Computed values

PbSnSTe (#160) by PET-OMAD-S (machine-learned potential) => V/N 28.3 Å³ per atom
beta-gallium sesquioxide (100) surface (#12), film thickness 11.9 Å by RPBE => electron affinity 4.78 eV; vs experiment: electron affinity 4 eV (single crystal, (100) face, photoemission spectroscopy)